Compound & Symmetry & System & experimental value & Method & Remark & Result \\
\hline
trigonal TiCrAlC & P3m1 & uniaxially strained by +1.5% along [0001] & - & SevenNet-0 (machine-learned potential) & - & volume per atom 12.5 Å³ per atom \\
SnS2 & - & sheet, +1.5% biaxial strain in its plane & - & DFT-PBEsol & - & ionization potential 6.85 eV \\
rhombohedral InAlO3 & R-3c & fixed YAlO3 cell & - & DFT-PBE & without LO-TO splitting & highest optical phonon frequency at Γ 667 cm^-1 \\
Hf2WVO8 & Cmmm & - & - & PET-OMat-S (machine-learned potential) & - & Voigt–Reuss–Hill shear modulus 90.35 GPa; E_VRH 236.7 GPa; Voigt-Reuss-Hill Poisson ratio ν_VRH 0.310; vL (polycrystal) 6.318 km/s; S-wave velocity of the polycrystalline material 3.317 km/s; Debye characteristic temperature from elastic data 480.7 K \\
cubic In & Pm-3m & - & In (I4/mmm): volume 25.49 Å³/atom (diffraction) & PW91 & - & volume per atom 29.7 Å³ per atom \\
MgRuP2 & R3m & - & - & DFT-PBE & - & density of states within about 0.2 eV of the Fermi energy 0.822 states/eV per atom; mean carrier speed at the Fermi energy 3.496 10⁵ m/s \\
cubic Cs2SnBr6 & Fm-3m & fixed Cs2SnI6 cell & - & HSEsol & - & calculated bandgap energy 2.78 eV \\
trigonal ordered CdS0.75Te0.25 & P3m1 & - & - & Stillinger-Weber (force field) & without LO-TO splitting & highest optical phonon frequency at Γ 368 cm^-1 \\
CsCl-type CoSi & Pm-3m & - & - & WC & - & magnetic moment per atom 0.29 μ_B/atom \\
Al4TeSe2S & - & sheet, +2% uniaxial strain in its plane, at right angles to a shortest lattice vector & - & PBEsol+D3 & doubtful & ionization potential 5.28 eV \\
2H-SiC & P63mc & wurtzite-type initial configuration & - & DFT (LDA) & doubtful: it includes the strain energy of another functional's geometry & total energy with respect to the P63mc structure (form 1) 3.41 meV/atom \\
WSe3 & Pm-3m & - & - & AM05 & - & density of states within about 0.2 eV of the Fermi energy 0.686 states/eV per atom; mean carrier speed at the Fermi energy 5.920 10⁵ m/s; Voigt–Reuss–Hill shear modulus 31.26 GPa; E_VRH 83.29 GPa; elastic constant C11 185.4 GPa; elastic constant C12 31.46 GPa \\